Calculated properties

- MgHgTe2 (space group R3m), neutral Hg vacancy, Hg-rich: r2SCAN+rVV10 formation energy 1.82 eV
- Mn3Co2 (space group P4132): r²SCAN atomic volume 12.9 Å3/atom
- Ba$_{3}$AlAs$_{3}$ (space group #64): r2SCAN+rVV10 ΔH$_{f}$ -1.29 eV atom⁻¹
- Mg$_{2}$C$_{3}$ (space group #12): r²SCAN bulk elastic modulus 117 GPa [experiment: bulk modulus 103 GPa (β, monoclinic)]
- Li5AlSi2O8 (space group P21): r²SCAN atomic volume 9.9 Å3/atom
- CoCN2 (space group P63/mmc), interstitial C: r²SCAN relaxation volume of one C interstitial 9.2 Å^3, difference in total cell magnetic moment (with minus without one interstitial C atom) 0.00 μ_B
- MgNbO4 (space group P-1): r2SCAN+rVV10 ΔH$_{f}$ -2.68 eV atom⁻¹
- α-Al$_{2}$O$_{3}$ (space group #167), $\mathrm{Co_{Al}}$: r2SCAN, against HSE06's band edges depth of the donor charge transition level from the CBM 6.48 eV, E$_{A}$ − E$_{V}$ 3.99 eV, depth of the defect's deepest level from the nearer band edge 3.99 eV, defect PL peak position 5.60 eV, classical capture barrier 8.85 eV
- RuCdIn$_{2}$ (space group #136): r2SCAN+rVV10 magnetization M 0.15 μB/atom
- MoAl31Bi16Sb16 (space group C2), (101) surface: r2SCAN+rVV10 surface energy per unit area 0.80 J/m2
- pyrochlore Yb$_{2}$Ti$_{2}$O$_{7}$: r²SCAN atomic volume 11.4 Å3/atom [experiment: volume 11.68 Å³/atom (diffraction)]
- BaSr$_{4}$O$_{5}$ (space group #87): HSE06 calculated minimum direct band gap 4.08 eV, calculated electronic band gap E$_{g}$ with SOC included 4.06 eV
- Y$_{2}$Nb$_{2}$C$_{3}$(101) surface (space group #12): r²SCAN work function 3.07 eV
- Sc$_{5}$Co (space group #12): r²SCAN volumetric mass density 3.59 g/cm³, energy above the convex hull of competing phases 36 meV per atom, cohesive energy per atom 4.21 eV atom⁻¹, electronic density of states at the Fermi level N(E$_{F}$) 0.77 per eV per atom
- Zr3C2N (space group P-3m1): LDA magnetization M 0.00 μB/atom
- Ta$_{3}$Te$_{4}$S$_{2}$ (space group #12): r2SCAN+D4 magnetization M 0.00 μB/atom
- Ta$_{8}$Ir (space group #148): r²SCAN mean surface energy of the equilibrium morphology 2.77 J/m2, flatness of the equilibrium crystal habit 1, elongation ratio of the Wulff shape 1.02, degree of sphericity of the equilibrium crystal habit 0.95, formation energy of a 5 nm nanoparticle 0.169 eV atom⁻¹
- BaSn3O4 (space group P-62c), gap: G0W0, wavelength: 589, thickness: 500: G0W0@r2SCAN one-shot GW gap E$_{g}$ to which the spectrum is adjusted 3.05 eV
- Cu$_{3}$TaTe$_{2}$Se$_{2}$ (space group #35): HSE06+D3 atomic volume 23.1 Å3/atom
- Pr$_{2}$Co$_{2}$I (space group #194): r²SCAN ΔH$_{f}$ -0.58 eV atom⁻¹
- aragonite CaCO$_{3}$(100) surface: r2SCAN+rVV10 surface energy per unit area 0.80 J/m2 [experiment: CaCO3 (R-3c): surface energy 0.23 J/m² (single crystal, solid-vapour)]
- monoclinic KMnO2 (space group No. 12): r2SCAN+U atomic volume 13.1 Å3/atom
- BaZrO$_{3}$ (space group #140): r²SCAN volumetric mass density 6.18 g/cm³, energy above the convex hull of competing phases -52 meV per atom, cohesive energy per atom 6.85 eV atom⁻¹ [experiment: BaZrO3 (perovskite type, Pm-3m): density 6.232 g/cm³ (X-ray cell volume)]
- LuAsO4 (space group I41/amd): HSE06 ΔH$_{f}$ -2.46 eV atom⁻¹